We ran HSE06 on tetragonal Ta₃Au (P4/mmm, #123) (remark: doubtful: it includes the strain energy of another functional's geometry) and found that its enthalpy of formation is -0.04 eV per atom.
We ran HSE06 on tetragonal CoNi₃Se₂S₂ (P-42m, #111) (2 + 2 superlattice) (remark: doubtful) and found that its largest on-site spin moment is 2.188 Bohr magnetons.
We ran optPBE-vdW on LuScMn2Ru2Ge4 (C222) and found that its DOS within ~0.4 eV of EF is 0.501 states/eV per atom, its spin polarization near the Fermi level is 0.12 % and its largest on-site spin moment is 2.759 Bohr magnetons.
We ran WC on tetragonal ordered ZnS₀.₅Se₀.₂₅Te₀.₂₅ (I-4, #82) and found that its enthalpy of formation is -0.65 eV per atom.
Measurements on Ta2C (P-3m1) find a volume of 13.77 Å³/atom (293 K, diffraction). When alpha-Ta₂C is calculated with PBEsol, the atomic volume is 13.6 A^3/atom.
When ScInO3 (R3c) is calculated with HSE06, the enthalpy of formation is -2.69 eV per atom.
Experimentally, TaC (Fm-3m) has a volume of 11.04 Å³/atom (diffraction). When WC-type TaC is calculated with rSCAN, the atomic volume is 11.5 A^3/atom.
We ran HSE06 on orthorhombic CdSiAsP (I2₁2₁2₁, #24) (1 + 1 superlattice) and found that its electron effective mass m* is 0.29 m_e.